Relaxed structures from a DFT study of Ag on As's site in As2Se3 (C2/m)

They can include metastable forms and reference structures, such as a clean host or a free molecule. Learned potentials proposed many of the starting structures, and made any amorphous part.

A periodic cell (AgAs19Se30, charge -2), relaxed in r2SCAN+rVV10 with forces of up to 0.10 eV/Å left:
50
Lattice="-0.8078 0 9.4708 6.8407 -9.333 0.0162 6.8407 9.333 0.0162" pbc="T T T"
Se 5.055 -5.52 0.289
Se 4.94 -1.877 0.335
Se 12.007 0.003 0.31
Se 4.937 1.885 0.334
Se 5.055 5.53 0.288
As 9.551 -3.75 1.257
As 9.69 0.003 1.34
As 9.55 3.756 1.257
As 2.67 -1.778 1.513
As 2.667 1.788 1.51
Se 6.94 -7.24 2.729
Se 7.109 -3.577 2.705
Se 7.234 0.002 2.718
Se 7.111 3.587 2.707
Se 6.945 7.249 2.731
Se 3.532 0.005 3.07
Se 3.402 -3.719 3.249
Se 3.402 3.723 3.247
Se 10.417 -1.883 3.255
Se 10.417 1.887 3.257
As 7.917 -5.536 4.039
As 7.918 5.545 4.044
As 8.173 -1.832 4.109
Ag 0.991 0.009 4.069
As 8.171 1.837 4.108
As 4.834 -5.568 5.397
As 4.737 -1.845 5.405
As 11.698 0.004 5.385
As 4.737 1.849 5.404
As 4.838 5.574 5.396
Se 9.464 -3.705 6.295
Se 2.478 -1.829 6.287
Se 9.493 0.003 6.348
Se 2.479 1.835 6.287
Se 9.46 3.71 6.297
Se 5.834 -7.441 6.742
Se 5.782 -3.64 6.73
Se 5.76 0.003 6.732
Se 5.782 3.645 6.729
Se 5.835 7.447 6.742
As 3.271 -3.677 8.175
As 10.29 -1.886 8.178
As 3.233 0 8.217
As 10.29 1.893 8.179
As 3.271 3.682 8.174
Se 7.84 -5.5 9.158
Se 7.952 -1.807 9.201
Se 0.971 0.001 9.236
Se 7.952 1.811 9.201
Se 7.84 5.503 9.16

A periodic cell (AgAs19Se30), relaxed in r2SCAN+rVV10 with forces of up to 0.15 eV/Å left:
50
Lattice="-0.8078 0 9.4708 6.8407 -9.333 0.0162 6.8407 9.333 0.0162" pbc="T T T"
Se 5.109 -5.594 0.207
Se 4.998 -1.946 0.318
Se 11.946 -0.025 0.345
Se 5.032 1.75 0.394
Se 5.117 5.588 0.413
As 2.733 -1.866 1.188
As 9.599 -3.753 1.316
As 9.595 -0.059 1.321
As 2.396 1.858 1.347
As 9.302 3.74 1.336
Se 6.899 -7.201 2.452
Se 7.07 -3.576 2.562
Se 7.13 -0.059 2.646
Se 7.143 3.658 2.587
Se 3.509 -3.725 3.21
Se 10.305 -1.953 3.24
Se 2.917 -0.18 3.166
Se 3.295 3.642 3.217
Se 0.761 -1.206 3.292
Se 10.262 1.81 3.307
As 7.831 -5.498 3.902
As 7.968 1.885 3.996
As 8.042 -1.85 4.061
As 8.401 6.006 4.52
Ag 0.751 0.956 4.865
As 4.769 -5.669 5.251
As 4.86 -1.937 5.349
As 11.475 -0.083 5.297
As 4.922 1.783 5.429
As 4.896 5.504 5.4
Se 2.561 -1.879 6.202
Se 9.417 3.673 6.256
Se 9.531 -3.844 6.361
Se 9.347 -0.127 6.359
Se 2.705 1.896 6.382
Se 5.751 -7.541 6.6
Se 5.803 -3.782 6.645
Se 5.954 3.596 6.712
Se 5.81 7.405 6.675
Se 5.813 -0.122 6.772
As 3.341 -3.929 8.12
As 10.231 -1.913 8.105
As 3.398 0.105 8.293
As 10.26 1.843 8.327
As 3.478 3.728 8.308
Se 7.944 -5.582 9.105
Se 0.985 -0.022 9.097
Se 7.815 5.417 9.076
Se 7.93 -1.906 9.177
Se 7.906 1.762 9.206

A periodic cell (AgAs19Se30, charge -4), relaxed in r2SCAN+rVV10:
50
Lattice="-0.8078 0 9.4708 6.8407 -9.333 0.0162 6.8407 9.333 0.0162" pbc="T T T"
Se 5.098 -5.5 0.203
Se 4.979 -1.796 0.337
Se 12.011 -0.094 0.341
Se 5.008 1.863 0.254
Se 5.07 5.508 0.263
As 9.722 0.011 1.277
As 9.621 3.765 1.283
As 9.626 -3.903 1.436
As 2.717 -1.739 1.442
As 2.718 1.92 1.668
Se 7.011 -7.242 2.71
Se 7.076 -3.559 2.766
Se 7.265 0.026 2.84
Se 7.252 3.6 2.764
Se 6.988 7.193 2.781
Se 3.557 0.054 3.139
Se 3.611 3.732 3.083
Se 3.556 -3.707 3.233
Se 10.572 1.889 3.24
Se 10.466 -1.905 3.34
Ag 0.956 -0.019 4.071
As 8.089 5.542 4.09
As 7.503 -5.488 4.238
As 8.212 -1.825 4.197
As 8.342 1.848 4.159
As 5.131 -5.503 5.171
As 4.663 -1.821 5.315
As 11.676 -0.008 5.318
As 4.597 1.854 5.371
As 4.704 5.6 5.387
Se 2.434 -1.856 6.238
Se 9.352 -3.708 6.344
Se 9.474 0.028 6.282
Se 2.365 1.84 6.311
Se 9.223 3.727 6.502
Se 5.803 -7.372 6.679
Se 5.781 -3.606 6.657
Se 5.704 0.034 6.65
Se 5.674 3.642 6.686
Se 5.827 7.439 6.683
As 10.208 2.08 7.971
As 3.232 -3.728 8.077
As 3.249 3.665 8.176
As 10.278 -1.873 8.278
As 3.228 0.036 8.281
Se 7.962 -1.735 9.197
Se 7.833 -5.524 9.266
Se 0.958 -0.062 9.253
Se 7.941 1.843 9.296
Se 7.86 5.556 9.252

A periodic cell (AgAs19Se30, charge -1, atomic moments summing to 0.7 μB), relaxed in r2SCAN+rVV10:
50
Lattice="-0.8078 0 9.4708 6.8407 -9.333 0.0162 6.8407 9.333 0.0162" pbc="T T T"
Se 5.046 -5.524 0.267
Se 4.953 -1.887 0.293
Se 11.968 0.002 0.278
Se 4.953 1.894 0.293
Se 5.045 5.532 0.265
As 9.508 -3.742 1.271
As 9.628 0.002 1.343
As 9.51 3.75 1.274
As 2.672 -1.766 1.515
As 2.674 1.772 1.516
Se 7.123 -3.641 2.68
Se 7.201 0.004 2.667
Se 7.122 3.648 2.683
Se 7.048 -7.397 2.829
Se 7.049 7.408 2.831
Se 3.674 0.003 2.983
Se 3.423 -3.72 3.222
Se 10.389 -1.876 3.229
Se 10.389 1.881 3.232
Se 3.423 3.725 3.222
As 7.97 -5.573 4.067
As 8.147 -1.837 4.068
As 8.147 1.843 4.07
As 7.971 5.581 4.068
Ag 1.304 0.005 4.437
As 4.814 -5.572 5.379
As 4.737 -1.848 5.381
As 11.683 0.006 5.387
As 4.733 1.854 5.377
As 4.812 5.577 5.375
Se 9.444 -3.696 6.277
Se 2.459 -1.84 6.257
Se 9.472 0.003 6.337
Se 2.458 1.844 6.255
Se 9.444 3.702 6.278
Se 5.815 -7.444 6.743
Se 5.755 -3.643 6.711
Se 5.729 0.005 6.721
Se 5.751 3.649 6.707
Se 5.812 7.45 6.741
As 3.25 -3.707 8.204
As 10.255 -1.861 8.161
As 3.238 0.001 8.243
As 10.255 1.867 8.163
As 3.248 3.71 8.206
Se 7.817 -5.497 9.179
Se 7.909 -1.813 9.204
Se 7.911 1.818 9.202
Se 7.82 5.502 9.18
Se 0.962 0.002 9.252

A periodic cell (AgAs19Se30, charge -2), relaxed in r2SCAN+rVV10 with forces of up to 0.14 eV/Å left:
50
Lattice="-0.8078 0 9.4708 6.8407 -9.333 0.0162 6.8407 9.333 0.0162" pbc="T T T"
Se 4.981 -5.638 0.296
Se 4.994 5.667 0.29
Se 11.769 0.017 0.359
Se 5.044 -2.056 0.467
Se 5.047 2.079 0.451
As 2.673 -1.796 1.29
As 9.434 0.015 1.268
As 2.67 1.819 1.271
As 9.413 -3.733 1.395
As 9.4 3.763 1.398
Se 7.098 -3.745 2.714
Se 6.976 0.011 2.663
Se 7.086 3.771 2.718
Se 7.124 -7.43 2.892
Se 7.117 7.458 2.891
Se 10.203 -1.813 3.147
Se 3.539 0.012 3.14
Se 10.193 1.846 3.144
Se 3.486 -3.777 3.218
Se 3.503 3.803 3.225
As 7.961 -1.859 4.032
As 7.951 1.884 4.031
As 1.319 0.013 4.162
As 8.219 -5.699 4.341
As 8.21 5.732 4.348
As 4.77 -1.905 5.208
As 4.767 1.929 5.206
As 4.813 -5.583 5.422
As 4.801 5.61 5.405
As 11.684 0.014 5.463
Se 2.553 -1.859 6.11
Se 2.553 1.883 6.11
Se 9.428 0.016 6.238
Se 9.415 -3.664 6.274
Se 9.422 3.697 6.275
Se 5.642 0.007 6.559
Se 5.803 -3.68 6.689
Se 5.798 3.709 6.681
Se 5.799 -7.462 6.807
Se 5.796 7.49 6.802
As 10.108 -1.862 8.178
As 10.103 1.888 8.182
As 3.373 -3.747 8.321
As 3.382 3.772 8.314
Ag 3.781 0.002 8.379
Se 7.787 -1.883 9.127
Se 7.781 1.903 9.122
Se 7.839 -5.606 9.181
Se 1.064 0.009 9.24
Se 7.836 5.639 9.176

A periodic cell (AgAs19Se30), relaxed in r2SCAN+rVV10 with forces of up to 0.10 eV/Å left:
50
Lattice="-0.8078 0 9.4708 6.8407 -9.333 0.0162 6.8407 9.333 0.0162" pbc="T T T"
Se 5.019 -5.59 0.32
Se 4.976 -1.82 0.305
Se 11.82 0.001 0.348
Se 4.964 1.824 0.292
Se 5.015 5.582 0.308
As 9.542 -3.766 1.326
As 2.566 -1.789 1.265
As 9.507 0.002 1.262
As 2.56 1.788 1.265
As 9.545 3.768 1.322
Se 7.056 -3.738 2.708
Se 7.045 0.001 2.719
Se 7.048 3.733 2.694
Se 7.058 7.433 2.75
Se 7.053 -7.433 2.768
Se 3.435 -3.74 3.197
Se 10.255 -1.875 3.173
Se 3.398 -0.007 3.166
Se 10.252 1.879 3.176
Se 3.446 3.741 3.2
As 8.076 -5.588 4.115
As 8.023 -1.868 4.058
As 1.185 -0.002 4.079
As 8.018 1.871 4.055
As 8.059 5.582 4.098
As 4.808 -5.595 5.406
As 4.909 -1.86 5.372
As 11.708 0.002 5.431
As 4.906 1.861 5.362
As 4.799 5.595 5.399
Se 9.424 -3.724 6.317
Se 2.647 -1.781 6.329
Se 9.47 0.002 6.283
Se 2.643 1.774 6.308
Se 9.435 3.734 6.325
Se 5.929 0.002 6.634
Se 5.815 -7.454 6.77
Se 5.814 -3.713 6.769
Se 5.804 3.716 6.762
Se 5.809 7.455 6.766
Ag 3.308 0.003 8.11
As 3.356 -3.705 8.223
As 10.171 -1.867 8.174
As 10.171 1.87 8.17
As 3.339 3.711 8.21
Se 7.831 -5.635 9.148
Se 7.839 5.631 9.143
Se 7.851 -1.886 9.168
Se 7.851 1.885 9.162
Se 0.714 0 9.371

A periodic cell (AgAs19Se30, atomic moments summing to 1.4 μB), relaxed in r2SCAN+rVV10 with forces of up to 0.10 eV/Å left:
50
Lattice="-0.8078 0 9.4708 6.8407 -9.333 0.0162 6.8407 9.333 0.0162" pbc="T T T"
Se 5.012 -5.593 0.31
Se 11.861 0.002 0.346
Se 5.011 5.593 0.307
Se 5.03 -1.91 0.364
Se 5.029 1.914 0.361
As 9.501 -3.74 1.308
As 2.683 -1.837 1.312
As 9.548 0.001 1.292
As 2.684 1.84 1.314
As 9.501 3.743 1.307
Se 7.045 -3.753 2.693
Se 7.032 0.001 2.663
Se 7.042 3.752 2.69
Se 7.084 -7.457 2.785
Se 7.084 7.458 2.781
Se 3.451 -3.768 3.214
Se 10.232 -1.867 3.199
Se 3.465 -0.003 3.18
Se 10.231 1.869 3.198
Se 3.455 3.767 3.216
As 7.979 -1.871 4.032
As 7.977 1.872 4.031
As 8.084 -5.628 4.139
As 1.243 -0.001 4.119
As 8.078 5.625 4.133
As 4.769 -1.917 5.284
As 4.768 1.916 5.283
As 4.821 -5.606 5.412
As 11.686 0.001 5.424
As 4.819 5.606 5.409
Se 2.543 -1.884 6.223
Se 2.54 1.882 6.221
Se 9.445 -3.706 6.329
Se 9.458 0.001 6.318
Se 9.447 3.71 6.332
Se 5.78 -3.698 6.736
Se 5.62 0 6.676
Se 5.778 3.697 6.734
Se 5.8 -7.473 6.785
Se 5.796 7.474 6.784
Ag 3.364 0 8.074
As 3.37 -3.736 8.242
As 10.18 -1.872 8.167
As 10.181 1.873 8.164
As 3.369 3.736 8.24
Se 7.856 -5.626 9.175
Se 7.855 -1.868 9.162
Se 7.856 1.865 9.16
Se 7.856 5.624 9.171
Se 0.973 -0.001 9.281

A periodic cell (AgAs19Se30, charge +2), relaxed in r2SCAN+rVV10 with forces of up to 0.16 eV/Å left:
50
Lattice="-0.8078 0 9.4708 6.8407 -9.333 0.0162 6.8407 9.333 0.0162" pbc="T T T"
Se 5.05 -5.623 0.321
Se 5.011 1.895 0.334
Se 5.022 5.546 0.282
Se 11.939 -0.016 0.374
Se 5.082 -1.999 0.456
As 9.498 -3.729 1.302
As 2.733 -1.901 1.335
As 9.619 -0.007 1.317
As 2.688 1.867 1.318
As 9.53 3.719 1.298
Se 7.042 -3.735 2.65
Se 7.044 0.02 2.581
Se 7.034 3.733 2.641
Se 7.072 7.442 2.703
Se 7.073 -7.439 2.761
Se 3.435 -0.011 3.143
Se 3.423 -3.743 3.228
Se 10.211 -1.877 3.212
Se 10.215 1.89 3.231
Se 3.462 3.776 3.202
As 7.92 -1.863 3.985
As 7.932 1.864 4.005
As 8.093 -5.654 4.139
As 1.202 -0.011 4.071
As 8.015 5.616 4.077
As 4.778 -1.914 5.347
As 4.734 1.936 5.26
As 4.867 5.619 5.444
As 4.896 -5.604 5.463
As 11.77 -0.001 5.458
Se 2.484 1.934 6.141
Se 2.547 -1.891 6.303
Se 9.534 -0.01 6.339
Se 9.471 -3.684 6.362
Se 9.508 3.703 6.385
Se 5.865 -7.467 6.827
Se 5.805 -3.688 6.804
Se 5.52 0.023 6.771
Se 5.751 3.68 6.756
Se 5.857 7.46 6.822
Ag 3.336 -0.003 8.093
As 10.248 -1.867 8.181
As 10.248 1.856 8.168
As 3.336 3.759 8.191
As 3.42 -3.757 8.268
Se 7.838 -5.594 9.179
Se 7.909 -1.841 9.176
Se 7.912 1.865 9.178
Se 7.884 5.597 9.175
Se 1.024 0.006 9.269

A periodic cell (AgAs19Se30, charge -4), relaxed in r2SCAN+rVV10:
50
Lattice="-0.8078 0 9.4708 6.8407 -9.333 0.0162 6.8407 9.333 0.0162" pbc="T T T"
Se 5.058 -5.624 0.222
Se 5.098 5.635 0.206
Se 5.035 -1.972 0.301
Se 11.849 0.021 0.33
Se 5.043 2.019 0.389
As 2.684 -1.832 1.123
As 9.323 -3.654 1.283
As 2.733 1.805 1.324
As 9.559 0.151 1.376
As 9.418 3.594 1.561
Se 7.16 -3.662 2.594
Se 6.949 -0.014 2.579
Se 7.053 3.775 2.646
Se 7.178 7.479 2.926
Se 7.194 -7.458 3.028
Se 10.249 1.861 3.042
Se 3.527 -3.827 3.23
Se 10.25 -1.791 3.211
Se 3.652 0.028 3.16
Se 3.65 3.712 3.427
As 7.964 -1.846 3.96
As 7.236 1.875 4.123
As 1.437 0.023 4.239
As 8.277 5.809 4.365
As 8.351 -5.917 4.646
As 4.834 1.899 4.957
As 4.906 -1.963 5.156
As 4.781 5.528 5.306
As 4.712 -5.631 5.36
As 11.599 -0.013 5.439
Se 2.639 -1.867 6.045
Se 9.443 -3.676 6.285
Se 9.366 -0.011 6.288
Se 2.177 1.828 6.324
Se 9.344 3.683 6.317
Se 5.843 -0.124 6.439
Se 5.826 -3.798 6.59
Se 5.777 3.681 6.592
Se 5.799 7.538 6.743
Se 5.649 -7.47 6.823
Ag 3.859 0.106 8.1
As 10.126 1.885 8.141
As 10.205 -1.875 8.192
As 3.399 -3.803 8.281
As 3.398 3.774 8.262
Se 7.828 -1.981 9.103
Se 7.876 5.746 9.055
Se 7.862 -5.598 9.223
Se 7.767 1.871 9.204
Se 1.062 0.074 9.262

A periodic cell (AgAs19Se30, charge -1, atomic moments summing to 0.7 μB), relaxed in r2SCAN+rVV10 with forces of up to 0.11 eV/Å left:
50
Lattice="-0.8078 0 9.4708 6.8407 -9.333 0.0162 6.8407 9.333 0.0162" pbc="T T T"
Se 4.997 -5.617 0.31
Se 4.998 5.646 0.308
Se 5.073 -1.992 0.401
Se 11.814 0.014 0.366
Se 5.073 2.018 0.4
As 9.442 -3.726 1.349
As 2.745 -1.833 1.328
As 9.495 0.018 1.299
As 2.745 1.862 1.327
As 9.437 3.752 1.349
Se 6.98 0.011 2.633
Se 7.063 -3.771 2.704
Se 7.061 3.795 2.703
Se 7.131 -7.45 2.844
Se 7.132 7.48 2.844
Se 3.491 -3.782 3.233
Se 10.192 -1.83 3.181
Se 3.545 0.013 3.19
Se 10.191 1.858 3.181
Se 3.493 3.807 3.235
As 7.931 -1.867 4.01
As 7.928 1.893 4.007
As 8.162 -5.672 4.243
As 1.32 0.015 4.161
As 8.163 5.703 4.247
As 4.739 -1.91 5.25
As 4.736 1.938 5.251
As 4.82 -5.593 5.418
As 11.675 0.011 5.442
As 4.82 5.62 5.417
Se 2.523 -1.897 6.15
Se 2.524 1.924 6.155
Se 9.441 -3.677 6.316
Se 9.433 0.015 6.292
Se 9.441 3.701 6.316
Se 5.776 -3.691 6.719
Se 5.585 0.011 6.659
Se 5.776 3.717 6.719
Se 5.79 -7.475 6.805
Se 5.794 7.501 6.803
As 10.142 -1.862 8.173
Ag 3.515 0.011 8.181
As 10.141 1.887 8.174
As 3.385 -3.751 8.293
As 3.386 3.775 8.291
Se 7.817 -1.871 9.149
Se 7.811 1.894 9.145
Se 7.86 -5.626 9.196
Se 7.858 5.652 9.195
Se 1.115 0.013 9.261

A periodic cell (AgAs19Se30, charge +1, atomic moments summing to 0.7 μB), relaxed in r2SCAN+rVV10 with forces of up to 0.15 eV/Å left:
50
Lattice="-0.8078 0 9.4708 6.8407 -9.333 0.0162 6.8407 9.333 0.0162" pbc="T T T"
Se 5.054 -5.605 0.327
Se 5.017 1.903 0.334
Se 5.022 5.55 0.288
Se 5.089 -1.972 0.443
Se 11.927 -0.011 0.367
As 9.491 -3.734 1.307
As 2.752 -1.889 1.348
As 9.622 -0.004 1.319
As 2.7 1.856 1.316
As 9.534 3.72 1.3
Se 7.048 0.015 2.593
Se 7.044 -3.736 2.664
Se 7.039 3.734 2.654
Se 7.085 7.44 2.729
Se 7.08 -7.457 2.788
Se 10.221 -1.872 3.215
Se 3.451 -0.011 3.179
Se 10.227 1.875 3.243
Se 3.466 3.776 3.219
Se 3.431 -3.768 3.254
As 7.937 -1.865 3.994
As 7.948 1.862 4.009
As 1.22 -0.014 4.102
As 8.023 5.618 4.104
As 8.1 -5.663 4.162
As 4.698 1.94 5.228
As 4.752 -1.926 5.307
As 4.887 -5.599 5.449
As 11.738 -0.001 5.445
As 4.853 5.616 5.433
Se 2.463 1.942 6.139
Se 2.534 -1.9 6.272
Se 9.461 -3.681 6.353
Se 9.514 0 6.355
Se 9.505 3.71 6.377
Se 5.497 0.024 6.73
Se 5.746 3.673 6.727
Se 5.853 -7.473 6.807
Se 5.816 -3.678 6.768
Se 5.844 7.467 6.805
Ag 3.347 -0.006 8.083
As 10.236 -1.873 8.176
As 10.237 1.872 8.165
As 3.342 3.761 8.203
As 3.431 -3.746 8.27
Se 7.841 -5.609 9.184
Se 7.904 -1.839 9.175
Se 7.909 1.858 9.17
Se 7.903 5.602 9.187
Se 1.05 -0.007 9.262

A periodic cell (AgAs19Se30, charge +1, atomic moments summing to 0.7 μB), relaxed in r2SCAN+rVV10 with forces of up to 0.14 eV/Å left:
50
Lattice="-0.8078 0 9.4708 6.8407 -9.333 0.0162 6.8407 9.333 0.0162" pbc="T T T"
Se 4.996 -5.599 0.246
Se 4.989 5.63 0.251
Se 4.874 -1.845 0.418
Se 4.863 1.915 0.403
As 9.369 -3.607 1.139
As 9.16 0.039 1.082
As 9.364 3.686 1.075
As 2.53 -1.921 1.496
As 2.54 1.987 1.477
Se 7.3 0.042 2.699
Se 7.094 3.7 2.832
Se 7.008 -7.422 2.905
Se 7.103 -3.652 2.862
Se 7.018 7.448 2.888
Se 3.383 -3.676 3.217
Se 3.36 0.014 3.159
Se 3.382 3.708 3.188
Se 10.438 -1.866 3.271
Se 10.418 1.969 3.301
As 8.06 -5.553 4.227
As 8.248 -1.909 4.244
As 1.209 0.03 4.228
As 8.164 1.937 4.204
As 8.046 5.599 4.209
As 11.268 0.104 4.739
As 4.794 -5.392 5.34
As 4.8 5.484 5.324
As 4.807 -1.813 5.41
As 4.785 1.859 5.404
Se 9.426 -3.698 6.239
Se 9.409 0.027 6.172
Se 2.571 -1.776 6.337
Se 2.537 1.811 6.315
Se 9.438 3.752 6.293
Se 5.705 -7.315 6.601
Se 5.779 7.307 6.641
Se 5.828 0.028 6.671
Se 5.71 3.646 6.825
Se 5.737 -3.589 6.867
As 10.534 1.92 7.926
As 10.633 -1.839 7.966
Ag 3.298 0.028 8.184
As 3.371 -3.642 8.284
As 3.34 3.714 8.274
Se 7.6 1.874 9.126
Se 7.744 -5.494 9.23
Se 7.618 -1.802 9.154
Se 7.74 5.554 9.204
Se 0.495 -0.02 9.325
Se 11.835 0.01 9.447

A periodic cell (AgAs19Se30, charge -1, atomic moments summing to 0.7 μB), relaxed in r2SCAN+rVV10:
50
Lattice="-0.8078 0 9.4708 6.8407 -9.333 0.0162 6.8407 9.333 0.0162" pbc="T T T"
Se 5.008 -5.606 0.314
Se 4.993 -1.851 0.312
Se 11.811 0.001 0.349
Se 4.988 1.854 0.308
Se 5.005 5.603 0.31
As 9.525 -3.769 1.334
As 2.626 -1.793 1.281
As 9.49 0.001 1.252
As 2.622 1.794 1.283
As 9.53 3.772 1.333
Se 7.059 -3.761 2.719
Se 7.023 0.001 2.691
Se 7.056 3.76 2.713
Se 7.084 -7.445 2.815
Se 7.088 7.444 2.809
Se 3.456 -3.774 3.21
Se 10.238 -1.859 3.168
Se 3.465 -0.003 3.183
Se 10.238 1.859 3.169
Se 3.462 3.775 3.207
As 8.003 -1.867 4.044
As 8.002 1.869 4.043
As 1.254 0 4.122
As 8.093 5.592 4.147
As 8.103 -5.597 4.153
As 4.862 -1.873 5.329
As 4.861 1.875 5.325
As 4.8 -5.593 5.396
As 11.694 0.001 5.435
As 4.797 5.594 5.394
Se 2.621 1.851 6.24
Se 9.428 -3.711 6.31
Se 2.625 -1.85 6.252
Se 9.45 0 6.276
Se 9.432 3.716 6.315
Se 5.85 0.002 6.613
Se 5.806 -3.714 6.743
Se 5.801 3.715 6.742
Se 5.808 -7.46 6.771
Se 5.803 7.459 6.771
Ag 3.243 0.003 8.075
As 3.37 -3.69 8.243
As 10.154 -1.87 8.17
As 10.156 1.87 8.165
As 3.362 3.692 8.239
Se 7.834 -1.886 9.149
Se 7.837 1.885 9.148
Se 7.846 -5.648 9.157
Se 7.852 5.644 9.153
Se 0.752 -0.001 9.399

A periodic cell (AgAs19Se30, charge -2), relaxed in r2SCAN+rVV10 with forces of up to 0.12 eV/Å left:
50
Lattice="-0.8078 0 9.4708 6.8407 -9.333 0.0162 6.8407 9.333 0.0162" pbc="T T T"
Se 5.007 -5.647 0.298
Se 11.782 0.001 0.347
Se 5.005 5.647 0.298
Se 5.051 -2.027 0.426
Se 5.047 2.025 0.421
As 2.673 -1.809 1.288
As 9.443 0 1.255
As 2.672 1.806 1.284
As 9.438 -3.749 1.396
As 9.436 3.746 1.398
Se 7.11 -3.76 2.717
Se 6.993 -0.001 2.666
Se 7.112 3.757 2.717
Se 7.142 -7.445 2.885
Se 7.145 7.445 2.886
Se 10.216 -1.83 3.147
Se 3.555 0.001 3.144
Se 10.216 1.828 3.147
Se 3.51 -3.794 3.216
Se 3.509 3.793 3.212
As 7.976 -1.872 4.034
As 7.976 1.871 4.034
As 1.346 0 4.178
As 8.222 -5.703 4.322
As 8.225 5.706 4.33
As 4.793 -1.91 5.217
As 4.792 1.911 5.22
As 4.81 -5.597 5.408
As 4.813 5.597 5.409
As 11.689 -0.001 5.453
Se 2.568 -1.871 6.107
Se 2.568 1.872 6.109
Se 9.437 -0.001 6.248
Se 9.425 -3.682 6.27
Se 9.424 3.681 6.272
Se 5.64 -0.001 6.587
Se 5.814 -3.699 6.687
Se 5.815 3.697 6.69
Se 5.81 -7.477 6.793
Se 5.813 7.476 6.791
As 10.12 -1.878 8.171
As 10.122 1.873 8.172
As 3.402 -3.75 8.327
Ag 3.602 -0.006 8.288
As 3.401 3.747 8.322
Se 7.8 -1.891 9.116
Se 7.8 1.89 9.118
Se 7.857 -5.626 9.185
Se 7.858 5.623 9.186
Se 0.983 -0.004 9.285

A periodic cell (AgAs19Se30, charge -4), relaxed in r2SCAN+rVV10 with forces of up to 0.13 eV/Å left:
50
Lattice="-0.8078 0 9.4708 6.8407 -9.333 0.0162 6.8407 9.333 0.0162" pbc="T T T"
Se 5.086 -5.68 0.223
Se 5.069 5.588 0.235
Se 11.874 -0.044 0.309
Se 5.074 1.932 0.318
Se 5.085 -2.093 0.455
As 2.694 1.781 1.17
As 9.338 3.619 1.329
As 2.74 -1.848 1.4
As 9.588 -0.194 1.395
As 9.537 -3.647 1.515
Se 6.998 -0.064 2.616
Se 7.165 3.598 2.625
Se 7.099 -3.864 2.674
Se 7.206 -7.473 2.883
Se 10.348 -1.905 3.017
Se 7.238 7.451 3.032
Se 3.681 -0.055 3.197
Se 10.267 1.741 3.22
Se 3.559 3.783 3.24
Se 3.627 -3.767 3.396
As 7.986 1.802 3.993
As 7.31 -1.944 4.159
As 8.228 -5.756 4.27
As 1.497 -0.048 4.309
As 8.375 5.88 4.632
As 4.907 -1.939 5.002
As 4.86 1.903 5.175
As 4.777 -5.599 5.31
As 11.605 -0.03 5.448
As 4.746 5.572 5.375
Se 2.64 1.834 6.09
Se 9.376 -3.731 6.317
Se 2.191 -1.838 6.286
Se 9.36 -0.036 6.298
Se 9.437 3.661 6.287
Se 5.824 0.017 6.45
Se 5.796 -3.747 6.589
Se 5.84 3.733 6.615
Se 5.795 -7.557 6.735
Se 5.671 7.444 6.831
As 10.137 -1.918 8.127
Ag 3.879 -0.176 8.177
As 10.173 1.826 8.206
As 3.409 -3.805 8.327
As 3.415 3.714 8.288
Se 7.894 -5.796 9.082
Se 7.825 1.929 9.121
Se 7.803 -1.931 9.22
Se 1.106 -0.117 9.283
Se 7.87 5.57 9.264

A periodic cell (AgAs39Se60, atomic moments summing to 1.4 μB), relaxed in r2SCAN+rVV10:
100
Lattice="-13.6814 0 -0.0324 -6.0329 9.333 -9.487 -6.0329 -9.333 -9.487" pbc="T T T"
Se -13.905 0.004 -18.666
As -16.236 0.003 -17.701
Se -18.704 0.001 -16.258
Se -11.851 -1.871 -16.229
Se -11.852 1.872 -16.225
Se -22.299 -0.001 -15.875
Se -15.459 -1.867 -15.836
Se -15.458 1.862 -15.837
As -10.841 -3.72 -14.861
As -17.687 -1.863 -14.904
As -10.83 0.001 -14.86
As -17.687 1.87 -14.904
As -10.839 3.723 -14.861
As -20.962 -1.907 -13.735
As -20.965 1.903 -13.739
As -14.114 -3.738 -13.615
As -14.102 -0.001 -13.597
As -14.114 3.733 -13.614
Se -9.49 -1.86 -12.755
Se -9.502 1.866 -12.76
Se -9.508 -5.598 -12.681
Se -16.337 -3.716 -12.67
Se -16.339 0.002 -12.676
Se -16.339 3.721 -12.671
Se -9.506 5.602 -12.679
Se -19.955 -3.721 -12.289
Se -20.053 0.004 -12.326
Se -19.952 3.717 -12.297
Se -13.107 -5.594 -12.243
Se -13.105 -1.86 -12.231
Se -13.108 1.86 -12.227
Se -13.106 5.589 -12.241
Ag -8.692 0.002 -10.907
As -8.749 -7.459 -10.817
As -15.568 -5.595 -10.819
As -8.703 -3.714 -10.753
As -15.56 -1.864 -10.813
As -15.562 1.862 -10.813
As -8.708 3.709 -10.757
As -15.568 5.589 -10.819
As -8.746 7.451 -10.816
Se -17.913 -5.59 -9.86
Se -17.917 -1.863 -9.854
Se -17.913 5.584 -9.857
Se -11.079 -7.456 -9.823
Se -11.066 -3.712 -9.82
Se -17.92 1.864 -9.845
Se -11.064 3.706 -9.821
Se -11.076 7.446 -9.824
Se -11.088 -0.002 -9.744
Se -14.708 -7.462 -9.188
Se -7.859 -5.587 -9.188
Se -14.707 -3.725 -9.18
Se -7.864 -1.891 -9.153
Se -14.702 0.002 -9.166
Se -7.868 1.892 -9.158
Se -14.706 3.729 -9.182
Se -7.858 5.585 -9.189
Se -14.707 7.466 -9.189
As -17.053 -7.461 -8.23
As -10.203 -5.58 -8.187
As -17.054 -3.719 -8.225
As -10.205 -1.836 -8.197
As -17.043 0.001 -8.213
As -10.203 1.839 -8.197
As -17.054 3.722 -8.221
As -10.202 5.585 -8.184
As -17.052 7.466 -8.228
Se -12.651 -5.592 -6.78
Se -5.833 -3.726 -6.753
Se -12.648 5.596 -6.779
Se -12.667 -1.862 -6.746
Se -5.831 0.003 -6.75
Se -12.664 1.866 -6.741
Se -5.826 3.726 -6.749
Se -16.267 -5.587 -6.359
Se -16.284 -1.866 -6.357
Se -16.276 1.86 -6.356
Se -16.267 5.587 -6.353
Se -9.428 -3.746 -6.298
Se -9.416 -0.004 -6.319
Se -9.423 3.743 -6.295
As -11.661 -3.727 -5.388
As -4.833 -1.869 -5.387
As -11.655 0.004 -5.392
As -4.824 1.874 -5.382
As -11.654 3.734 -5.385
As -14.921 -3.728 -4.138
As -8.074 -1.873 -4.119
As -14.92 -0.004 -4.128
As -8.074 1.866 -4.121
As -14.924 3.723 -4.136
Se -10.305 -1.869 -3.19
Se -3.474 -0.001 -3.182
Se -10.304 1.874 -3.191
Se -13.922 -1.868 -2.759
Se -13.924 1.864 -2.758
Se -7.077 -0.002 -2.745
As -9.532 -0.004 -1.334
Se -11.882 -0.004 -0.363
